Computed values

Measurements on TaS2 (2H, P63/mmc) find a highest zone-centre phonon of 404 cm⁻¹ (single crystal, 300 K, Raman spectroscopy). Calculations on 1T-tantalum disulphide with optB88-vdW (remark: without LO-TO splitting) yield a highest zone-center phonon of 367 cm⁻¹.

Calculations on RuRhPtAl3 in Amm2 (-1.5% isotropic strain within the (001) plane) with r²SCAN (remark: without LO-TO splitting) yield a highest zone-center phonon of 369 cm⁻¹.

With r²SCAN, we obtain for BaSiN2 in I-42d a lattice constant a of 5.526 Å, a lattice constant c of 7.564 Å, a density of 5.563 g/cm³, a mean distance to the nearest neighbour of 2.014 Å, a shortest distance from Ba to its first shell of neighbours of 2.822 Å and a longest distance from Ba to its first shell of neighbours of 2.822 Å.

With DD-RSH-CAM, we obtain for C2BrNO in P-1 a calculated band gap of 7.33 eV.

Calculations on VSn2S6 in R-3 with PBEsol+DMFT yield a largest lasting moment of a d shell in the paramagnet of 0.571 μB, a largest instantaneous moment of a d shell of 1.836 μB and a mass enhancement of the quasiparticles of 1.452.

Calculations on Sr2Ru4Si2AsP in Amm2 (ε_[010] = -3%, uniaxial) with r²SCAN yield a longest distance from P to its first shell of neighbours of 2.298 Å and a mean transverse strain of 0.960 %.

With SevenNet-0 (machine-learned potential), we obtain for YZr2N3 in I4/mmm (-1% isotropic strain within the (001) plane) an energy relative to the unstrained cell of 4.017 meV/atom and a mean in-plane stress, positive in tension of -5.025 GPa.

Calculations on Ta2NbGe6 in C222 with r2SCAN+rVV10 yield a formation energy of -0.27 eV per atom.

Experimentally, GeO2 (P42/mnm) has a volume of 9.20 Å³/atom (diffraction). Calculations on GeO2 (germanium(IV) oxide) in I41/amd with AM05 yield a volume of 10.5 Å³ per atom.

Calculations on Al4N2PAs in Cm with LDA yield a calculated band gap of 0.00 eV.

Experimentally, SiSe2 (Ibam) has a formation enthalpy of -180 kJ/mol (298 K, thermochemical tables). Calculations on SiSe2 in I-42d with r²SCAN yield a formation energy of -0.51 eV per atom.

With r²SCAN, we obtain for Mn3CrRu4 in Im-3m a formation energy of -0.05 eV per atom.